Calculated properties

S1 Se7 Sn3 Ta1 [Pm], nanosheet, number of layers: 1 / BEEF-vdW / cleavage energy: 0.19 J/m^2
Ba3In4Ge2 [C2/m], (010) surface, 9.5 Å film / HISS / DOS within ~0.2 eV of E_F: 0.432 states/eV per atom
Ga1 Mg2 Mn1 N4 [Pmn21], neutral V_N center (site 3 of 3), 32-atom supercell, referenced to the pure elements / HSE06 (remark: doubtful: it includes the strain energy of another functional's geometry) / E_form: 1.39 eV
As2 Cs1 Rh2(101) [I4/mmm], 11.5 Å thick / PBEsol / surface energy: 0.91 J/m^2
Pd2 Se6 Te1 [P-31m] / SevenNet-l3i5 (machine-learned potential) / VRH shear modulus G: 8.21 GPa / isotropic Young's modulus in the Voigt–Reuss–Hill (VRH) scheme: 22.28 GPa / elastic modulus C11: 75.41 GPa / elastic modulus C12: 28.89 GPa / elastic modulus C13: 21.67 GPa / elastic modulus C33: 17.51 GPa
ordered Hf0.5Zr0.5NbN2 [C2/m] / PET-OMat-S (machine-learned potential) / bulk modulus K: 263 GPa
Pt3Si [Pnma], Cu substituting for Pt (site 2 of 2), 1 in 24 / MACE-MPA-0 (machine-learned potential) / substitution energy: 0.37 eV
Al1 Ge1 Y1 [I4/mmm], La_Y center, 1-in-10 replacement / r2SCAN / substitution energy: 0.28 eV
Cr1 La1 O8 P2 [P-3] / r2SCAN / max. atomic spin moment m_s: 2.555 Bohr magnetons
CsGaSe2 [C2/c], Bi substituting for Se, 1 in 16 / PBEsol / net spin magnetisation per cell: 1 Bohr magnetons / max. atomic spin moment m_s: 0.304 Bohr magnetons
Ca1 F4 H2(010) [Fddd], 5.0 Å thick / PET-MAD-S 1.6 (machine-learned potential) / surface energy: 0.44 J/m^2
PtCoO2 delafossite, As_Co center, 1-in-7 replacement / r2SCAN / unit-cell edge length a: 2.849 angstrom / unit cell dimension c: 17.99 angstrom / mean distance between the dopant and its 6 nearest neighbours: 1.889 angstrom / ΔV/V (per-atom volumes): 2.591 %
Ag1 Hf1 Sc1, film, in (001) orientation,, thickness ≈ 12 Å, indexed as {001} in the underlying tetragonal cell, Y substituted for the outermost Sc / LDA / DOS within ~0.2 eV of E_F: 1.392 states/eV per atom
Hg1 Li2 Sn1 Te4 [I-42m] / r2SCAN / unit-cell edge length a: 6.405 angstrom / unit cell dimension c: 12.85 angstrom
Ni1 Si3 Zr2 [Fmmm], Ti_Zr center (next to 2 Ni and 10 Si), 1-in-8 replacement / HSE06 / DOS within ~0.4 eV of E_F: 0.220 states/eV per atom
Hf1 N2 Sc1 [P4/mmm], Bi_Hf center, 1-in-8 replacement / r2SCAN+SOC / DOS within ~0.4 eV of E_F: 0.210 states/eV per atom
In2 Pd1 Sc1, film, in (001) orientation,, approximately 11 Å thick, indexed in the ordered unit cell, with Sn on the outermost In sites / r2SCAN / DOS within ~0.2 eV of E_F: 0.760 states/eV per atom
Mg3Y3Zn2Al, (10-10) film, about 13 Å thick (on the ordered crystal's own axes), with La for the outermost Y / optB88-vdW (remark: doubtful: the cells may differ in a second way, such as a distortion that only some of them made, so their differences needn't come from the stated change) / WF: 2.88 eV
TaNbO4 [I41] / DD-r2SCANH+SOC / calculated widest band gap in the vicinity of the Fermi level: 2.017 eV / calculated HOMO-LUMO energy gap ΔE_HL: 1.156 eV
Mo5 Nb1 P7 Ta1 [P3m1], neutral H_i center, 42 atoms per supercell / r2SCAN+SOC / DOS within ~0.4 eV of E_F: 0.406 states/eV per atom
Zr2InN [P63/mmc] / r2SCAN+D3(BJ) / DOS within ~0.4 eV of E_F: 0.385 states/eV per atom
ScHI2 [R3m] / mBEEF / hole eff. mass (directional harmonic avg.): 1.296 m0
Pd3 S8 V2 [P-3m1] / sX-LDA / calculated smallest direct gap: 2.255 eV
Ag2 Cd1 S4 Si1 [Pmn21], As_S center (site 1 of 3), 1-in-16 replacement / TPSSh (remark: doubtful) / calculated widest band gap in the vicinity of the Fermi level: 0.710 eV; vs measured: undoped Ag2 Cd1 S4 Si1 (Pmn21): band gap 2.56 eV (powder, diffuse reflectance)
KBa2BiO [P2/m] / r2SCAN / unit-cell edge length a: 5.328 angstrom / unit-cell edge length b: 5.438 angstrom / unit cell dimension c: 5.436 angstrom
Hf2 In5(100) [P4/mbm], 15.3 Å thick / TASK / DOS within ~0.2 eV of E_F: 0.589 states/eV per atom
Ge1 Ni5 Pt3 Si3 [Pm], neutral V_Pt center (14-fold site), 24 atoms per supercell / r2SCAN / DOS within ~0.4 eV of E_F: 0.281 states/eV per atom
Bi2 Sb1 Sr4 [I-42d] / r2SCAN / DOS within ~0.4 eV of E_F: 0.720 states/eV per atom
NiIr2Si2 [C2/m] / r2SCAN / average volume per atom: 13.4 Å³ per atom
Al2 Ba1 Ge2(101) [I4/mmm], 12.1 Å thick / PBEsol / surface energy: 0.77 J/m^2
Be1 Cd3 S4(100) [I-42m], 5.6 Å thick / r2SCAN+rVV10 / electron affinity: 5.16 eV
Ag1 Ca5 Pd4(101) [P4/mmm], 6.9 Å thick / HSE06 (remark: doubtful) / DOS within ~0.2 eV of E_F: 0.383 states/eV per atom